DFT results

BaGa2Te4 [Fddd] by r²SCAN+rVV10 → ΔE_f -0.9 eV per atom
Mg3HfTa6O20 (100) [Cmm2] by r²SCAN → H2 adsorption energy ΔE_ads in the molecular state from r2SCAN -0.24 eV
Mn2GeS4 [I-4] by r²SCAN → volume 22 Å³ per atom [experiment: Mn2GeS4 (Pnma): volume = 20.55 Å³/atom (diffraction)]
GaSnSbO6 [P42nm] by HSE06 → calculated energy gap 3.0 eV
PbHf2Ge9O24 [P-31m] by r²SCAN → compression modulus 232 GPa
CsY2ThAs2Te2 [R-3m] by r²SCAN → volumetric mass density 6.17 g cm⁻³, cohesive energy 4.80 eV per atom, DOS(E_F) 0.222 per eV per atom
W4CoNiB4 [Pmmm] by r²SCAN → compression modulus 353 GPa
TaNb3In10 [Amm2] by r²SCAN → compression modulus 101 GPa
BaMgTaN3 [Cmcm] by r²SCAN, with faces that a learned potential relaxed and DFT didn't → formation energy of a 5 nm nanoparticle from MLIP-relaxed slabs (no DFT relaxation) -1.148 eV per atom
LaBe3H9 [P1] by DD-r²SCANH with spin-orbit coupling → calculated energy gap 5.6 eV
Ti2TaGa2C2 (0001) [P-3m1], slab: large by r²SCAN → H adsorption energy (r2SCAN) -0.38 eV
Hf6N5 [C2/m] by r²SCAN → ΔE_f -1.7 eV per atom
In3Zr6N4 (0001) [P63/mmc] by r²SCAN → surface energy σ 0.5 J/m2
CsNi4As2 [R-3m] by r²SCAN → volumetric mass density 6.84 g cm⁻³, energy relative to competing phases 44 meV per atom, cohesive energy 3.87 eV per atom, DOS(E_F) 0.83 per eV per atom
Mg11Cd6Zn12GeSe30 [P1] by HSEsol → volume 25 Å³ per atom
KNaLaTaO5 [P4/nmm], interstitial He by r²SCAN → change in total cell magnetisation on addition of one helium atom 0.00 μB